At the r2SCAN level, KTlInTaSe4 (I222) shows a ΔH_f of -0.88 eV/atom. According to SCAN+rVV10, Ba₂LaZrO₆ (C2/m) (at 8 GPa) has a mean atomic volume of 15.6 Å³ per atom. According to r²SCAN+D3(BJ)-ATM, tetragonal BaO2 (I4/mmm) (+0.75% uniaxial strain along [001]) has a frequency of the lowest Γ-point optical mode (negative values denote imaginary frequencies) of 171.4 cm^-1, a relative permittivity ε_r (electronic contribution, averaged over directions) of 3.354, a zero-frequency electronic refractive index (directional average) of 1.831 and a n_e − n_o of 0.062. As measured, unstrained BaO2 (I4/mmm) has a refractive index of 1.85 (at 589 nm, greatest principal value). At the PBEsol level, RuPdZnGa (Pmmm) shows an electrical resistivity at 300 K of 7.1 μΩ-cm. According to rMS-RPBEl, NbPd6Sn (P4/mmm) (remark: doubtful: it includes the strain energy of another functional's geometry) has a ΔH_f of -0.50 eV/atom. At the r2SCAN level, BGa₄P₄Sb (R3m) shows a density of states within about 0.2 eV of the Fermi energy of 0.083 states/eV per atom. According to PBEsol, YCuAl2 (Cmcm) has a computed E_g of 0.00 eV. According to LDA, ordered TiPtSn₀.₂₅Si₀.₇₅ (P-43m) has a mean atomic volume of 16.9 Å³ per atom. At the PET-OMat-S (machine-learned potential) level, Cd₂HgS₂Te (Imm2) (+1.5% biaxial strain parallel to (010)) shows a frequency of the lowest Γ-point optical mode (negative values denote imaginary frequencies) of 26.67 cm^-1. At the BEEF-vdW level, VNbO₅ (P4/nmm) shows a computed E_g of 1.44 eV. At the MACE-MPA-0 (machine-learned potential) level, ReCoB2 (Amm2) shows a bulk modulus K of 341 GPa. At the PBEsol level, MoAl₄ (R-3m) shows a ρ_0 × λ (∥ c) of 14.69 10⁻¹⁶ Ω m². According to LDA (VWN)+SOC, CaZn₂Sn (Fm-3m) has a density of states within about 0.2 eV of the Fermi energy of 0.257 states/eV per atom. According to PET-MAD-S 1.6 (machine-learned potential), Pt3Ga (Pm-3m) (on the lattice of Pt3Sn) has a frequency of the lowest Γ-point optical mode (negative values denote imaginary frequencies) of 50.49 cm^-1. According to PBEsol, C49 TiSi2 (Cmcm) has a mean atomic volume of 13.9 Å³ per atom. As measured, TiSi2 (Fddd) has a volume of 14.14 Å³/atom (diffraction). According to MS-PBEl, GdCu₂In (Fm-3m) has a magnetization M of 1.80 μ_B/atom. At the PBEsol level, Ca2Au2AsBi (P3m1) shows a stiffness matrix element C33 of 67.29 GPa, a stiffness matrix element C44 of 34.56 GPa, a Poisson's ratio (Voigt–Reuss–Hill average) of 0.314, a longitudinal acoustic velocity (polycrystalline average) of 3.320 km s⁻¹, a polycrystalline shear wave velocity of 1.729 km s⁻¹ and a Debye temperature (elastic) of 201.9 K. At the HSE06 level, PdSe2F (C2221) (remark: without LO-TO splitting) shows a highest Γ-point phonon frequency of 304 cm^-1. According to HSE06, Ca2Pt2Ga (Immm) (remark: without LO-TO splitting) has a highest Γ-point phonon frequency of 223 cm^-1. According to r2SCAN, SrFe2O6 (P-31m) (remark: not the ground state) has a mean atomic volume of 12.3 Å³ per atom. According to PBEsol, Bi₂O₂Te (I4/mmm) (uniaxial ε_[001] = +3%, ε_⊥ = 0) has a density of states within about 0.2 eV of the Fermi energy of 0.074 states/eV per atom, an energy difference ΔE with respect to the unstrained lattice of 5.475 meV atom⁻¹ and a uniaxial stress (+ tensile, − compressive) of 2.877 GPa. At the HSE06 level, GaAl₅SbAs₅ (P3m1) shows a mean atomic volume of 24.0 Å³ per atom. According to r2SCAN, LaMgNi₂Ga₂ (P-3m1) (at 6 GPa) has a mean atomic volume of 17.0 Å³ per atom. According to r2SCAN, MoCu (P4/mmm) has a bulk modulus K of 214 GPa. According to vdW-DF-cx, LiBa₂AgAs₂ (P-6m2) has an electron effective mass of 0.06 m_e. According to r2SCAN, InAl4As3Bi2 (Imm2) has a mean atomic volume of 27.4 Å³ per atom. According to HSE06, ordered AlP₀.₂₅As₀.₇₅ (P3m1) has a computed min. direct gap of 2.580 eV. According to r2SCAN, NaAu3TiTe4 (P-43m) has an electron effective mass of 0.37 m_e. According to PBEsol, TlInSeI₆ (I-4) has a stiffness matrix element C44 of -0.16 GPa. At the r²SCAN+SOC level, Na₂MgSnBr₆ (R3) shows an electron effective mass of 0.95 m_e. According to PBEsol, MgZn5Te6 (P3m1) has a Debye temperature (elastic) of 213.1 K. According to RPA@r²SCAN, NiPtBi₂ (P-3m1) has a ΔH_f of -0.17 eV/atom.